## germanium
GFN1-xTB (tight binding) results
average volume per atom: 24.4 Å³/atom
lab value: volume 22.63 Å³/atom (diffraction)

## zinc silicon nitride [P3m1]
PBEsol results
remark: doubtful
ε_∞ (isotropic average): 5.886
long-wavelength index of refraction (isotropic average): 2.426
lab value: ZnSiN2 (Pna21): refractive index 2.18 (film, at 676.4 nm, in the basal plane, TM guided mode, assumed to be n_y)